1. yttrium iron garnet (YIG): r2SCAN0 calculated lowest direct bandgap 4.66 eV; vs expt.: band gap = 2.8 eV
2. cubic perovskite cesium calcium chloride, r2SCAN+rVV10 optimized structure: HSE06 with spin-orbit coupling calculated lowest direct bandgap 7.01 eV
3. sodium hydride (Fm-3m, #225): PBE0 calculated lowest direct bandgap 6.53 eV
4. K3Ta2AsS11 (Cc, #9), using the r²SCAN-relaxed structure: G₀W₀@r2SCAN calculated lowest direct bandgap 3.40 eV; vs expt.: optical gap = 2.21 eV (powder, electronic absorption spectroscopy)
5. RbCaF3 (Pm-3m): BLYP calculated lowest direct bandgap 6.52 eV; vs expt.: band gap = 10.9 eV
6. RuIn3 (P42/mnm, #136), using the r²SCAN-relaxed structure: r2SCANh calculated lowest direct bandgap 1.21 eV
7. Ca4Al6WO16 (I-43m): PBE0 calculated lowest direct bandgap 6.29 eV
8. monazite-type strontium selenate: B3LYP calculated lowest direct bandgap 6.03 eV